First-principles data

| Compound | Space group | Case | Theory | Remark | Result | observed |
|---|---|---|---|---|---|---|
| monoclinic In₆TeSSe₄ | Cm, no. 8 | nanosheet, 1-layer slab | PBE+D3(BJ) | - | enthalpy of formation -0.40 eV per atom | - |
| monoclinic Pb₇S₆Se | C2/m, no. 12 | (100) surface plane, 8.6 Å thick | DFT (r2SCAN) | - | mean nearest-neighbour distance 2.726 Å; film thickness measured between the outermost atomic centers 6.889 Å; shortest interatomic distance d_min 2.644 Å | - |
| monoclinic WNbS₃Se | C2/m, no. 12 | nanosheet, layer count 2 | PBE+D3(BJ) | - | workfunction 5.88 eV | - |
| SbSI | Pnma | neutral Sb-on-I antisite, 24-atom cell | PBE+D3(BJ) | - | mean outward relaxation of the nearest neighbours around the defect -0.086 Å; maximum host-atom displacement Δr_max 0.209 Å | - |
| trigonal GaInAs₂ | P3m1, no. 156 | (112̄0) surface plane, 4.2 Å thick | DFT (PBEsol) | doubtful: it includes the strain energy of another functional's geometry | surface energy γ 0.44 J m-2 | - |
| TiVO4 | Cmmm | (010) surface, 13.2 Å film | SevenNet-l3i5 (machine-learned potential) | - | surface energy γ 0.40 J m-2 | - |
| monoclinic NbTaSc₂O₈ | C2, no. 5 | - | MACE-MPA-0 (machine-learned potential) | - | enthalpy of formation -3.22 eV per atom | - |
| tetragonal Zn₂MgO₃ | I4̄m2, no. 119 | (001) biaxial strain, ε∥ = -2.4% | HSEsol | - | theoretical max. energy gap near EF 3.071 eV; theoretical highest occupied to lowest unoccupied eigenvalue gap 3.071 eV | Zn2MgO3 (alloy, P63mc): band gap = 3.99 eV (film, optical transmission) |
| trigonal AlGa₂P₃ | P3m1, no. 156 | neutral gallium vacancy (site 1 of 2), 24-atom simulation cell, with respect to the elemental phases | DFT (PBE) | - | formation energy E_f 4.18 eV | - |
| Ag2AlGaTe4 | I-4 | Co substituting for Al, 1 in 4 | PET-OMat-S+D3(BJ) (machine-learned potential) | - | ΔE_sub 1.75 eV | - |
| monoclinic Zn₂HgCdS₄ | Cm, no. 8 | - | Stillinger-Weber (force field) | - | B0 83 GPa | - |
| monoclinic TaYO₄ | P2₁, no. 4 | (001) surface plane, 10.8 Å thick | DFT (PBE) | - | mean nearest-neighbour distance 2.029 Å; film thickness measured between the outermost atomic centers 9.703 Å; shortest interatomic distance d_min 1.950 Å | - |
| tetragonal Cu₄SbAs | P4mm, no. 99 | silicon substituting for arsenic, substitution level 1/4 | PET-OMAD-S (machine-learned potential) | - | ΔE_sub 0.00 eV | - |
| hexagonal MoSiC₂ | P6₃mc, no. 186 | - | DFT (PBE) | - | a-axis lattice constant 3.113 Å; lattice constant c 11.19 Å; crystallographic density Dx 5.235 g cm⁻³; mean nearest-neighbour distance 1.937 Å; shortest interatomic distance d_min 1.884 Å | - |
| monoclinic Sn₄Cs₂Cl₅Br₅ | Cm, no. 8 | - | DFT (PBE) | - | enthalpy of formation -1.25 eV per atom | - |
| trigonal Rh₃Si₂ | P3̄m1, no. 164 | - | MACE-MPA-0 (machine-learned potential) | - | volume per atom 14.1 Å³/atom | - |
| orthorhombic Cr₂AsSb | Pmn2₁, no. 31 | - | DFT (PBEsol) | - | a-axis lattice constant 3.640 Å; lattice constant b 5.816 Å; lattice constant c 6.398 Å; crystallographic density Dx 7.372 g cm⁻³; mean nearest-neighbour distance 2.516 Å; shortest interatomic distance d_min 2.465 Å | - |
| Al2PSb | R3m | (11-20) surface, 16.6 Å film | DFT (PBEsol) | doubtful: it includes the strain energy of another functional's geometry | surface energy γ 0.61 J m-2 | - |
| TiMgO₃ | - | (0001)-oriented slab, roughly 9 angstroms thick | rev-vdW-DF2 | - | electron affinity (EA) 2.49 eV | - |
| Ge-I | - | silicon at a substitutional site, substitution level 1/32 | DFT (LDA) | - | N(E) within ~0.4 eV of EF 0.026 states/eV per atom | - |
| orthorhombic BN | Fmm2, no. 42 | neutral interstitial oxygen atom, 24-atom simulation cell, B-rich chemical potentials | DFT (LDA) | doubtful: it includes the strain energy of another functional's geometry | formation energy E_f 1.20 eV | - |
| WMoTe₄ | - | nanosheet | DFT (LDA) | doubtful: the cell and its end members may not have kept one structure | mixing enthalpy ΔH_mix with respect to MoTe₂ and WTe₂ in the same 2D structure -1.093 meV per atom | - |
| tetragonal AgTi₂ | I4/mmm, no. 139 | gold substituting for silver, substitution level 1/9 | DFT (LDA) | - | N(E) within ~0.4 eV of EF 0.781 states/eV per atom | - |
| trigonal Al₂GaP₃ | P3m1, no. 156 | (112̄0) surface plane, 7.7 Å thick | HSE06@PBE | - | VBM depth below vacuum 6.10 eV | - |
| CaMgHfGe2 | Cmmm | - | DFT (PBE) | - | N(E) within ~0.4 eV of EF 0.342 states/eV per atom | - |
| Cu4SnP10 | R3m | Se substituting for P (site 1 of 4), 1 in 20 | DFT (r2SCAN) | - | ΔE_sub 1.02 eV | - |
| orthorhombic MoTiSi₄ | F222, no. 22 | (110) surface plane, 4.0 Å thick | DFT (LDA) | - | surface energy γ 2.23 J m-2 | - |
| rhombohedral ZnSiN₂ | R3m, no. 160 | aluminum substituting for silicon, substitution level 1/7 | DFT (PBEsol) | - | ΔE_sub -0.67 eV | - |
| ThCr2Si2-type Rh₂BaAs₂ | I4/mmm, no. 139 | (101) surface plane, 11.5 Å thick | r2SCAN+rVV10 | - | workfunction 4.12 eV | - |
| orthorhombic CoFe₂Mo₃B₃ | Amm2, no. 38 | - | MACE-MPA-0 (machine-learned potential) | - | B0 289 GPa | - |
| GeS | - | nanosheet | SCAN | - | theoretical max. energy gap near EF 1.956 eV; theoretical highest occupied to lowest unoccupied eigenvalue gap 1.956 eV | - |
| orthorhombic AlGa₂AsSb₂ | Imm2, no. 44 | (100) surface plane, 6.4 Å thick | DFT (PBE) | - | electron affinity (EA) 4.65 eV | - |